First-principles data

compound  space group  system  functional  remark  atomic volume [Å3/atom]  expt.
In3GaP4  R3m  -  RPBE  -  26.1  -
orthorhombic TiNi$_2$Zn  Pmmm  -  PET-OMat-S (machine-learned potential)  -  12.8  -
CsCl-type CoGa  -  -  DFT (r2SCAN)  -  11.6  volume = 11.98 Å³/atom (diffraction)
PtPdZn2  Pmmm  +2% biaxial strain in the (001) plane  DFT (PBEsol)  -  14.2  -
tetragonal PbSnSeTe  P4/mmm  +3% uniaxial strain along [100]  AM05  -  30.6  -
tetragonal LaCuOSe  P4/nmm  -0.8% biaxial strain in the (001) plane  MACE-MPA-0+D3(BJ) (machine-learned potential)  -  17.5  unstrained LaCuOSe (P4/nmm): volume = 18.19 Å³/atom (diffraction)
orthorhombic SnWO$_5$  Pmm2  at 8 GPa  DFT (r2SCAN)  -  13.5  -
orthorhombic Pb$_2$BiTaO$_6$  Amm2  -  SevenNet-0+D3(BJ) (machine-learned potential)  -  16.9  -
tetragonal BaTiO$_3$  -  -0.75% biaxial strain in the (100) plane  rigid-ion Morse (force field)  doubtful  12.7  unstrained BaTiO3 (P4mm): volume = 12.86 Å³/atom (diffraction)
orthorhombic CsInSeTe  Pmm2  -  PET-MAD-S 1.6 (machine-learned potential)  -  43.0  -
tetragonal InGa$_2$P$_3$  I$\bar{4}$m2  -  PET-OMat-S (machine-learned potential)  -  22.6  -
BaSrZr2S6  P-6m2  -  DFT (PBE)  -  25.3  -